DFT results

orthorhombic Mg₂VO₃ (No. 71), +1% uniaxial strain along [010]; PBEsol; net magnetic moment 0.00 μB/atom
tetragonal Fe₆CoNi₃ (No. 99); MEAM (force field); shear modulus (Hill average) 60.54 GPa; Young's modulus (Hill average) 163.6 GPa; elastic constant C11 311.2 GPa; elastic constant C12 85.29 GPa; elastic constant C13 151.8 GPa; elastic constant C33 250.3 GPa
triclinic C₄H₁₀S (No. 1); rVV10; hole mass (harmonic mean over directions) 4.045 m_e
NbPt3 (Pmmn), +1% biaxial strain in the (001) plane; r2SCAN; volume 15.8 Å³/atom; vs measured: unstrained NbPt3 (P21/m): volume = 15.35 Å³/atom (diffraction)
monoclinic Y₄Co₂Sn₅ (No. 12); SevenNet-0 (machine-learned potential); shear modulus (Hill average) 21.40 GPa; Young's modulus (Hill average) 58.50 GPa; Poisson's ratio (Hill average) 0.366; longitudinal speed of sound in a polycrystal 3.866 km/s; transverse speed of sound in a polycrystal 1.775 km/s; elastic Debye temperature 207.3 K
tetragonal TiCr₂Co₉ (No. 123); optPBE-vdW; density of states within about 0.4 eV of the Fermi level 1.205 states/eV per atom
monoclinic ordered Zr₀.₂₅Ti₀.₇₅O₂ (No. 6), +2.4% uniaxial strain along [010]; r2SCAN+rVV10; hole mass (harmonic mean over directions) 1.496 m_e
trigonal Ti₃TaAl₂C₂ (No. 156), +0.75% biaxial strain in the (10-10) plane; PBEsol; theoretical band gap 0.00 eV
Hf3Nb4N7 (C2/m); SOGGA; volume 10.8 Å³/atom
Y4Au3Zn (P4/mmm), -1% biaxial strain in the (001) plane; r2SCAN; lattice constant a 3.547 Å; lattice constant c 14.42 Å; density 9.262 g/cm³; mean distance to the nearest neighbour 3.078 Å; shortest distance from Au to its first shell of neighbours 3.062 Å; longest distance from Au to its first shell of neighbours 3.665 Å
triclinic ordered Al₀.₂₅In₀.₂₅Ga₀.₅P₀.₂₅Sb₀.₇₅ (No. 1), P1 order with 50% unlike pairs; r2SCAN; energy relative to the Pm order -1.858 meV/atom
TaAu6Ag (C2/m); PBEsol; volume 16.9 Å³/atom
NiSe2 (P-3m1); optB86b-vdW (remark: doubtful: it includes the strain energy of another functional's geometry); formation energy -0.30 eV/atom; vs measured: NiSe2 (Pa-3): formation enthalpy = -109 kJ/mol (give or take 0.044, at 298 K)
CaAuBi (P63mc), +3% biaxial strain in the (0001) plane; r2SCAN; strain normal to the (0001) plane -2.027 %
Ni2In-type MnNiSi, at 6 GPa; HSE06; net magnetic moment 1.32 μB/atom; vs measured: MnNiSi (orthorhombic Co2P type, Pnma) at ambient pressure: saturation moment per atom = 0.837 μB (powder, Faraday method)
orthorhombic Ba₂CoAgN₂ (No. 47); PBEsol; volume 19.6 Å³/atom
LaBiS (P4/nmm); vdW-DF-cx (remark: doubtful: the k-mesh, or the interpolation on it, may be too coarse); density of states within about 0.2 eV of the Fermi level 0.094 states/eV per atom
rhombohedral Ba₂TlVO₆ (No. 148); HSE06 (remark: doubtful); lowest optical phonon at the zone centre (negative if imaginary) 50.13 cm⁻¹
orthorhombic ordered Mg₃PdAl₀.₅Ga₀.₅ (No. 25), +1% uniaxial strain along [010]; r2SCAN; lattice constant a 4.509 Å; lattice constant b 7.995 Å; lattice constant c 5.314 Å; density 3.947 g/cm³; mean distance to the nearest neighbour 2.605 Å; shortest distance from Ga to its first shell of neighbours 2.497 Å
Co2Se3 (P21/m), +1% uniaxial strain along [001], other dimensions held; PBEsol+DMFT; theoretical band gap 0.00 eV
rhombohedral Ta₇Cu₆ (No. 166), +1% biaxial strain in the (0001) plane; r2SCAN; density of states within about 0.4 eV of the Fermi level 0.726 states/eV per atom; energy relative to the unstrained cell 3.111 meV/atom; mean in-plane stress, positive in tension 3.544 GPa
trigonal Cd₇Sn₂ (No. 162), on the lattice of In7Sn2; PBEsol; density of states within about 0.2 eV of the Fermi level 0.442 states/eV per atom
tetragonal YAuAg (No. 107); HISS; theoretical band gap 0.00 eV
orthorhombic Sr₂CaMgCl₈ (No. 65), +1% biaxial strain in the (100) plane; HSE06; volume 29.8 Å³/atom